With HSE, we obtain for AlGaPSb (Pmc2₁) a lattice constant a of 4.095 Å, a lattice constant b of 7.092 Å, a lattice constant c of 6.743 Å, a density of 4.230 g/cm³, a mean distance to the nearest neighbour of 2.449 Å and a mean distance from Ga to its 4 nearest neighbours of 2.536 Å. Calculations on CrTiSi3C5 (P3m1) (+1% biaxial strain in the (0001) plane) with r²SCAN yield a lattice constant a of 3.170 Å, a lattice constant c of 12.95 Å, a density of 3.599 g/cm³, a mean distance to the nearest neighbour of 1.916 Å, a shortest distance from Ti to its first shell of neighbours of 1.993 Å and a longest distance from Ti to its first shell of neighbours of 2.090 Å. Calculations on ZnMgSSe (P6₃mc) with r²SCAN yield a lattice constant a of 4.015 Å, a lattice constant c of 13.02 Å, a density of 3.669 g/cm³, a mean distance to the nearest neighbour of 2.394 Å, a shortest distance from S to its first shell of neighbours of 2.338 Å and a longest distance from S to its first shell of neighbours of 2.436 Å. Calculations on Nb₂Ta₂CN (P3m1) (+1% (112̄0) biaxial strain) with r²SCAN yield a lattice constant a of 3.135 Å, a lattice constant c of 9.891 Å, a density of 11.42 g/cm³, a mean distance to the nearest neighbour of 2.181 Å, a shortest distance from C to its first shell of neighbours of 2.185 Å and a longest distance from C to its first shell of neighbours of 2.216 Å. In the lab, InCuS2 (P-4m2) shows a = 3.932, c = 5.498 Å (single crystal, single-crystal X-ray diffraction). In the lab, InCuS2 (tetragonal, I-42d) shows a density of 4.73 g/cm³. With GGA-PBEsol, we obtain for CuAu-type InCuS₂ a lattice constant a of 3.903 Å, a lattice constant c of 5.452 Å, a density of 4.848 g/cm³, a mean distance to the nearest neighbour of 2.334 Å and a mean distance from In to its 4 nearest neighbours of 2.485 Å. With r²SCAN, we obtain for BeCd2Te3 (P3m1) (+2.4% biaxial strain in the (0001) plane) a lattice constant a of 4.519 Å, a lattice constant c of 21.67 Å, a density of 5.343 g/cm³, a mean distance to the nearest neighbour of 2.662 Å, a shortest distance from Cd to its first shell of neighbours of 2.809 Å and a longest distance from Cd to its first shell of neighbours of 2.823 Å. Experimentally, unstrained SnPt3 (L1_2, Pm-3m) has a = 4.01 Å (298 K). With r²SCAN, we obtain for L12 SnPt₃ (-0.5% (111) biaxial strain) a lattice constant a of 4.019 Å, a density of 18.01 g/cm³, a mean distance to the nearest neighbour of 2.832 Å, a shortest distance from Pt to its first shell of neighbours of 2.832 Å, a longest distance from Pt to its first shell of neighbours of 2.851 Å and a strain normal to the (111) plane of 0.518 %. Calculations on intermetallic Fe₂CoPtNi₂ (P4mm) (-2.4% (110) biaxial strain) with r²SCAN yield a lattice constant a of 2.613 Å, a lattice constant c of 10.44 Å, a density of 11.28 g/cm³, a mean distance to the nearest neighbour of 2.466 Å, a shortest distance from Fe to its first shell of neighbours of 2.439 Å and a longest distance from Fe to its first shell of neighbours of 2.613 Å. With r²SCAN+D3(BJ), we obtain for Au₂SiTe₃ (Cmc2₁) a lattice constant a of 12.30 Å, a lattice constant b of 8.533 Å, a lattice constant c of 6.879 Å, a density of 7.403 g/cm³ and a mean distance to the nearest neighbour of 2.544 Å. Calculations on Zn3S2Te (I-4m2) (+3.6% biaxial strain in the (001) plane) with HSE yield a lattice constant a of 4.163 Å, a lattice constant c of 16.14 Å, a density of 4.604 g/cm³, a mean distance to the nearest neighbour of 2.447 Å, a shortest distance from Te to its first shell of neighbours of 2.621 Å and a longest distance from Te to its first shell of neighbours of 2.621 Å. In experiments on unstrained PtCo (P4/mmm), a = 2.691, c = 3.684 Å (diffraction). In experiments on unstrained PtCo (phase not stated), the density is 15.7 g/cm³ (X-ray density). With r²SCAN, we obtain for L10 PtCo (P4/mmm) (+2.4% uniaxial strain parallel to [110]) a lattice constant a of 2.681 Å, a lattice constant c of 3.733 Å, a density of 15.73 g/cm³, a mean distance to the nearest neighbour of 2.631 Å, a shortest distance from Co to its first shell of neighbours of 2.631 Å and a longest distance from Co to its first shell of neighbours of 2.689 Å. Calculations on the rhodium nickel phosphide RhNiP (P4/nmm) with r²SCAN yield a lattice constant a of 3.490 Å, a lattice constant c of 5.834 Å, a density of 8.998 g/cm³ and a mean distance to the nearest neighbour of 2.251 Å. With r²SCAN, we obtain for the strontium aluminum carbide SrAl₂C₂ (P3̄m1) a lattice constant a of 3.519 Å, a lattice constant c of 6.587 Å, a density of 3.894 g/cm³, a mean distance to the nearest neighbour of 2.237 Å, a shortest distance from Al to its first shell of neighbours of 2.086 Å and a longest distance from Al to its first shell of neighbours of 2.139 Å. With r²SCAN, we obtain for the iron nitride FeN₄ (P1̄) a lattice constant a of 2.959 Å, a lattice constant b of 3.747 Å, a lattice constant c of 3.765 Å, a density of 4.991 g/cm³, a mean distance to the nearest neighbour of 1.448 Å and a shortest distance from N to its first shell of neighbours of 1.314 Å. In the lab, unstrained NiO (NaCl type, rhombohedrally distorted, R-3m) shows a = 4.18 Å. In the lab, unstrained NiO (trigonal, R-3m) shows a density of 6.79 g/cm³ (296 K, X-ray density). With GGA-PBEsol, we obtain for NiO (R-3m) (-1.5% uniaxial strain along [11-20]) a lattice constant a of 2.921 Å, a lattice constant c of 7.138 Å, a density of 7.123 g/cm³, a mean distance to the nearest neighbour of 2.054 Å, a shortest distance from Ni to its first shell of neighbours of 2.054 Å and a longest distance from Ni to its first shell of neighbours of 2.064 Å. Calculations on SiC₂N₄ (Pn3̄m) (at p = 2 GPa) with r²SCAN yield a lattice constant a of 6.603 Å, a density of 1.247 g/cm³, a mean distance to the nearest neighbour of 1.262 Å, a shortest distance from N to its first shell of neighbours of 1.196 Å, a longest distance from N to its first shell of neighbours of 1.196 Å and a change in volume of -1.724 %.